## cubic NaTaO$_{3}$, +3% equibiaxial strain in (001), other strain components zero
GW (G₀W₀@PBE) results
calculated minimum vertical band gap: 4.145 eV
lab value: unstrained NaTaO3 (perovskite, Pnma): band gap 4.0 eV (powder, solid-state synthesis at 850 °C)

## Ge
DFT-PBEsol results
calculated Vickers hardness (empirical relation): 7.261 GPa
longitudinal sound speed in the polycrystalline material: 4.996 km s⁻¹
aggregate shear-wave velocity V$_{S}$: 3.015 km s⁻¹
Debye temperature from elastic constants: 350.0 K
lab value: Vickers hardness 7.5 GPa (single crystal, 300 K), longitudinal speed of sound 5.18 km/s (293 K), transverse speed of sound 3.1 km/s (293 K), Debye temperature 360 K (diamond, mean value)

## wurtzite GeC, wurtzite-type initial configuration
DFT-r2SCAN results
E$_{f}$: 0.32 eV per atom

## ZrCuSi$_{2}$ (No. 129), -2% (001) biaxial strain
DFT-r2SCAN results
average volume per atom: 15.2 Å^3/atom

## HfTa$_{8}$AlC$_{6}$ (No. 187)
DFT-PBEsol results
E$_{f}$: -0.60 eV per atom

## SiGe (No. 51), +1.2% (100) biaxial strain
DFT-PBEsol results
remark: without LO-TO splitting
maximum zone-center phonon frequency (no LO-TO splitting): 472 cm-1
lab value: Si0.5Ge0.5 (diamond-type random alloy, Fd-3m): highest zone-centre phonon 490 cm⁻¹ (film, 300 K, Raman scattering)

## SnSi$_{2}$Ge$_{3}$ (No. 119), -0.75% (001) biaxial strain
DFT (LDA) results
calculated band gap E$_{g}$: 0.17 eV

## MgZn2S3 (Cc), +5.4% shear strain between [001] and [010]
HSE06@PBE results
calculated minimum vertical band gap: 3.698 eV

## As$_{2}$P$_{5}$Cl$_{3}$ (No. 8)
DFT (LDA) results
average DOS within approximately ±0.2 eV of the Fermi level: 0.237 states/eV per atom

## CuAu-I GaAlAs$_{2}$
DFT-PBEsol results
remark: without LO-TO splitting
maximum zone-center phonon frequency (no LO-TO splitting): 367 cm-1

## tetragonal ZrO$_{2}$, +1% [001] uniaxial strain
rigid-ion Morse (force field) results
remark: doubtful
E$_{strain}$: 2.105 meV atom⁻¹
axial stress under uniaxial loading (tensile positive): 6.187 GPa

## Au$_{3}$CuSn$_{4}$ (No. 12), +2% (001) biaxial strain
optB88-vdW results
average DOS within approximately ±0.2 eV of the Fermi level: 0.365 states/eV per atom
E$_{strain}$: 5.206 meV atom⁻¹
mean in-plane stress (negative in compression): 1.704 GPa

## W$_{3}$MoS$_{8}$ (No. 25), -0.5% (010) biaxial strain
PBE+D3(BJ) results
m$_{h}$* (harmonic average over directions): 0.682 mₑ
E$_{strain}$: 0.914 meV atom⁻¹
mean in-plane stress (negative in compression): -1.518 GPa

## InB$_{3}$Sb$_{4}$ (No. 25)
PET-OMAD-S (machine-learned potential) results
compression modulus: 80 GPa

## Pd$_{2}$Se$_{3}$S (No. 7), under 1 GPa
rev-vdW-DF2 results
a-axis length: 5.881 angstrom
b lattice parameter: 7.042 angstrom
unit-cell parameter c: 5.807 angstrom
crystallographic density D$_{x}$: 6.654 g/cc
average nearest-neighbor distance: 2.360 angstrom
minimum distance from S to its nearest neighbors: 2.282 angstrom

## MnCoTe$_{2}$ (No. 164)
DFT-PBE results
average nearest-neighbor distance: 2.695 angstrom
unit-cell parameter c: 5.376 angstrom
mean distance d$_{avg}$ of the 8 nearest atoms from the Co site: 2.699 angstrom

## LaOs4As12 (Im-3)
PET-MAD-S 1.6 (machine-learned potential) results
average volume per atom: 18.7 Å^3/atom

## Ge3Si3N8 (C2), -1% biaxial strain in the (010) plane
DFT (LDA) results
calculated minimum vertical band gap: 2.975 eV

## Mo5B2Si (I4/mcm), at 20 GPa
WC results
average DOS within approximately ±0.4 eV of the Fermi level: 0.568 states/eV per atom

## TaCd$_{3}$ (No. 221)
SevenNet-0 (machine-learned potential) results
remark: without LO-TO splitting
maximum zone-center phonon frequency (no LO-TO splitting): 147 cm-1

## CsVBr3 (P63/mmc), +4.5% biaxial strain in the (10-10) plane
DFT (LDA) results
remark: not the ground state
largest local magnetic moment (spin contribution): 2.515 μ_B
lab value: unstrained CsVBr3 (P63/mmc): ordered moment 1.87 μB (for V, at a low temperature, by neutron scattering)

## GeVN$_{2}$F$_{2}$ (No. 6)
DFT-PBEsol results
average DOS within approximately ±0.2 eV of the Fermi level: 0.325 states/eV per atom
spin polarization near the Fermi level: 83.78 %
largest local magnetic moment (spin contribution): 0.740 μ_B

## WHfSe4 (Pmn21)
DFT (LDA) results
average volume per atom: 21.2 Å^3/atom

## MgZnAs$_{2}$O$_{7}$ (No. 5), C2 ordered phase, 100% dissimilar pairs
SevenNet-0+D3(BJ) (machine-learned potential) results
remark: doubtful: the cell's symmetry or starting geometry may have kept it from a lower structure
average volume per atom: 12.1 Å^3/atom

## ScGe$_{2}$SbTe$_{5}$ (No. 156), +3% (0001) biaxial strain
rev-vdW-DF2 results
(0001) out-of-plane strain: -2.450 %

## GdFeO3-type LaTiO$_{3}$
DFT-PBEsol results
average volume per atom: 12.0 Å^3/atom
lab value: volume 12.52 Å³/atom (diffraction)

## In$_{2}$SeS (No. 160)
PBE+D3(BJ) results
wavenumber of the lowest-lying optical phonon at the Brillouin zone centre (negative if imaginary): 41.16 cm-1

## HfNbCrN3 (P3m1), -1% uniaxial strain along [0001]
DFT-PBEsol results
average volume per atom: 10.1 Å^3/atom

## GeBi$_{4}$Te$_{7}$ (No. 164)
GFN1-xTB (tight binding) results
average volume per atom: 28.9 Å^3/atom

## Cu$_{5}$S$_{4}$Se (No. 160)
PET-MAD-S 1.6 (machine-learned potential) results
compression modulus: 90 GPa

## HfSnS$_{2}$Se$_{2}$ (No. 156), -1.5% (0001) biaxial strain
DFT (LDA) results
calculated band gap E$_{g}$: 0.22 eV

## SiO$_{2}$ (No. 152), +2.4% (0001) biaxial strain
DFT-r2SCAN results
remark: without LO-TO splitting
maximum zone-center phonon frequency (no LO-TO splitting): 1168 cm-1
lab value: unstrained SiO2 (P3221): highest zone-centre phonon 1157 cm⁻¹ (1.5 K, infrared reflectivity fit)